DFT results

wurtzite GaP (P63mc); DFT-PBEsol; theoretical electronic band gap 1.29 eV; vs lab value: GaP (wurtzite, P63mc): band gap = 2.13 eV (nanostructure, 4 K)
trigonal SnZrS4 (P-3m1), fixed TiSnS4 cell; DFT-HSE06; theoretical electronic band gap 1.25 eV
wurtzite ZnTe (P63mc); GW (G₀W₀@PBE); theoretical electronic band gap 1.96 eV; vs lab value: ZnTe (P63mc): band gap = 2.3 eV (nanostructure, micro-photoluminescence of single nanowires at room temperature)
rhombohedral Ge3Si3N8 (R3), (10-10)-plane biaxial strain: -1%; DFT-PBEsol; theoretical electronic band gap 3.14 eV
orthorhombic TiSi2O6 (C222); DFT-PBEsol; theoretical electronic band gap 4.20 eV
rhombohedral TiZnO3 (R3c), fixed ZnZrO3 cell; PW91; theoretical electronic band gap 3.05 eV; vs lab value: unstrained TiZnO3 (R-3): band gap = 3.1 eV
cubic TiCaO3 (Pm-3m), fixed PbTiO3 cell; DFT-PBEsol; theoretical electronic band gap 1.79 eV; vs lab value: unstrained TiCaO3 (Pnma): band gap = 3.49 eV
orthorhombic PbCsBr3 (Amm2); HSE06@PBE; theoretical electronic band gap 2.33 eV
hexagonal SnNaN (P6_3mc), under uniaxial strain of -3% in the [0001] direction, other dimensions fixed; GW (G₀W₀@PBE); theoretical electronic band gap 1.72 eV
orthorhombic MgSn2CdO4 (Imm2); DFT (LDA); theoretical electronic band gap 1.19 eV
PbSi5C6 (P3m1); PBE+rVV10L (remark: doubtful: the gap is so narrow that the bands may be crossed or inverted); theoretical electronic band gap 0.05 eV
trigonal Ga4SeS3 (P3m1), under uniaxial strain of +2.4% in the [1-100] direction, other dimensions fixed; HSE06@PBE; theoretical electronic band gap 1.88 eV
trigonal Mg2Ba2Li2O5 (P-3m1); DFT-PBEsol; theoretical electronic band gap 1.73 eV
zinc-blende FeN (F-43m), at 3 GPa; DFT-r2SCAN (remark: doubtful); theoretical electronic band gap 0.00 eV
TiV2NbO8 (Cmmm); DFT-PBEsol; theoretical electronic band gap 0.00 eV
rhombohedral SiC (R-3m); GLLB-SC; theoretical electronic band gap 0.86 eV; vs lab value: SiC (hexagonal, P63mc): band gap = 3.0 eV (300 K)
orthorhombic Al2GaAs2Sb (Imm2); GW (G₀W₀@PBEsol); theoretical electronic band gap 1.56 eV
tetragonal Ni2Pt3Fe5 (P4/mmm); DFT-PBEsol; theoretical electronic band gap 0.00 eV
monoclinic SnSiO4 (P2_1); PBE0; theoretical electronic band gap 5.42 eV
2H-WTe2 (P63/mmc), -4.5% biaxial strain in the (0001) plane; PBE0; theoretical electronic band gap 1.68 eV; vs lab value: WTe2 (Pmn21): band gap = 0.07 eV (nanostructure, 1 layer, micro-focus laser ARPES at 30-40 K)
monoclinic SnInNi (Cm); DFT (LDA); theoretical electronic band gap 0.00 eV
hexagonal CoIrMn2Ge2 (P-6m2); DFT (LDA); theoretical electronic band gap 0.00 eV
tetragonal GaYSrO4 (I4mm); DFT-r2SCAN; theoretical electronic band gap 4.26 eV
monoclinic Al4Mg3 (C2/m), (001)-plane biaxial strain: -1%; DFT-PBE; theoretical electronic band gap 0.00 eV